Calculated properties

Q: What does HSEsol give for Tl2Te3 (Cc)?
A: The theoretical bandgap energy is 0.69 eV.
Experiment gives Tl2Te3 (C2/c) a band gap of 0.7 eV.

Task: estimate the revPBE+D3 result for NaCl-type lithium hydride.
Answer: length of lattice vector a 3.798 Å
In experiments on LiH (Fm-3m), a = 4.085 Å (rock salt, X-ray diffraction).

Q: What does DFT-r2SCAN give for Zn2PN3 (Cmc21)?
A: The ΔEf is -0.54 eV per atom.

Task: estimate the PBE0 result for orthorhombic cadmium monoantimonide (Pbca, orthorhombic).
Answer: bulk modulus B 46 GPa

Q: What does r2SCANh give for monoclinic chromous fluoride (P21/c, monoclinic)?
A: The V/N is 13.0 Å3/atom.
In experiments on CrF2 (P21/c), the volume is 12.96 Å³/atom (diffraction).

Q: What does revPBE+D3 give for cubic LaTi2Al20 (Fd-3m, cubic)?
A: The magnetic moment is 0.00 μB/atom.

Task: estimate the rVV10 result for Cs2CuCl4 (Pnma).
Answer: theoretical direct gap Eg^dir 0.31 eV

Task: estimate the DFT-HSE06 result for B2 ScRh (Pm-3m, cubic).
Answer: V/N 16.5 Å3/atom
As measured, it has a volume of 16.45 Å³/atom (diffraction).

Q: What does r2SCAN+rVV10 give for Ni4B3 (Pnma)?
A: The ΔEf is -0.29 eV per atom.
In experiments on it, the formation enthalpy is -0.2652 eV/atom (orthorhombic, 298 K).

Q: What does LAK give for rhombohedral elemental antimony (remark: it relaxed far from the starting structure)?
A: The G_iso is 9.39 GPa, the aggregate Young's modulus is 23.8 GPa, the orientation-averaged Poisson's ratio is 0.268, the C11 is 63.7 GPa, the C12 is 23.9 GPa and the C13 is 14.7 GPa.
As measured, it has a shear modulus of 20 GPa (trigonal), a Young's modulus of 77.911 GPa (polycrystal), a Poisson's ratio of 0.33 (rhombohedral, polycrystal, derived from measured elastic moduli), a C11 of 101.3 GPa (single crystal, 295 K), a C12 of 34.5 GPa (single crystal, 295 K) and a C13 of 26.15 GPa (trigonal, single crystal).

Task: estimate the DFT-r2SCAN result for rock-salt SmTe (Fm-3m) (4f electrons in the valence).
Answer: length of lattice vector a 6.532 Å
When SmTe (Fm-3m) is measured, a = 6.594 Å (cubic).

Task: estimate the DFT-PBE result for AlTi4N3 MAX phase.
Answer: V/N 11.4 Å3/atom
In the lab, AlTi4N3 (P63/mmc) shows a volume of 11.33 Å³/atom (diffraction).

Q: What does DFT-PBEsol give for orthorhombic BaHgS2 (Pmc21, orthorhombic)?
A: The length of lattice vector a is 4.199 Å, the lattice constant b is 14.219 Å and the unit-cell parameter c is 7.269 Å.
As measured, BaHgS2 (Pmc21) has a = 4.217, b = 14.409, c = 7.335 Å (296 K, diffraction, on the paper's own axes).

Task: estimate the DFT-r2SCAN result for orthorhombic YCu2 (Imma, orthorhombic).
Answer: length of lattice vector a 4.295 Å, lattice constant b 6.859 Å and unit-cell parameter c 7.196 Å
When it is measured, a = 4.308, b = 6.891, c = 7.303 Å (diffraction, on the paper's own axes).

Q: What does RPBE give for zinc-blende AlP (F-43m)?
A: The transverse optical phonon frequency at the Γ point is 420 1/cm.
As measured, it has a zone-centre TO phonon of 54.62 meV (zincblende, 300 K).

Q: What does r2SCANh give for orthorhombic Ba3Gd2P4S16 (Pbcn, orthorhombic) (with r2SCAN cell and atomic positions)?
A: The theoretical direct gap Eg^dir is 3.40 eV.

Task: estimate the HSE06, corrected for spin-orbit coupling result for HoAu2 (I4/mmm).
Answer: ΔEf -0.90 eV per atom

Task: estimate the DFT-HSE06 result for defect chalcopyrite HgGa2S4 (I-4).
Answer: length of lattice vector a 5.597 Å and unit-cell parameter c 10.325 Å
In the lab, HgGa2S4 (I-4) shows a = 5.5 Å.

Q: What does DFT-PBE give for L12 scandium trialuminide?
A: The V/N is 17.3 Å3/atom.

Q: What does optB86b-vdW give for ferberite (FeWO4) (P2/c)?
A: The m_spin(Fe) is 3.27 Bohr magnetons.
Measurements on FeWO4 (P2/c) find an ordered moment of 4.75 μB (for Fe, at 30 K, by neutron diffraction, on a powder).

Q: What does revPBE+D3 give for Rb2ZrF6 (P-3m1)?
A: The length of lattice vector a is 6.271 Å and the unit-cell parameter c is 4.936 Å.
When it is measured, a = 6.16, c = 4.82 Å (diffraction).

Task: estimate the PBE0 result for spinel cobaltosic oxide.
Answer: bulk modulus B 234 GPa
Experimentally, it has a bulk modulus of 190 GPa.

Q: What does HSE06+D3 give for rhombohedral dipotassium magnesium dicarbonate (R-3m, rhombohedral)?
A: The ΔEf is -2.05 eV per atom.

Q: What does PBE+D3 give for Ni3TeO6 (R3) (remark: D3 may have made this false)?
A: The magnetic moment is 0.20 μB/atom.